DFT results

compound; symmetry; system; experimental value; theory; volume [Å³ per atom]
orthorhombic TiTaSi₂; Pmm2; -; -; DFT (PBE); 15
Fe2CoNi; P4/mmm; -1% biaxial strain in the (100) plane; -; MEAM (force field); 12
trigonal GeIn₃SbSe₇; P3m1; -2.25% biaxial strain in the (0001) plane; -; rVV10; 26
hexagonal SbI₃ (antimony(III) iodide); P6₃; -; SbI3 (R-3): volume 42.20 Å³/atom (diffraction); rev-vdW-DF2; 41
Cu5Cl4Br; I4/mmm; -; -; DFT (r2SCAN); 17
trigonal GeSi₂C₃; P3m1; -; -; SevenNet-l3i5 (machine-learned potential); 12
orthorhombic In₄N₃As; Pmm2; -; -; GFN1-xTB (tight binding); 19
Zn4S3Se; P3m1; -; -; DFT-LDA; 19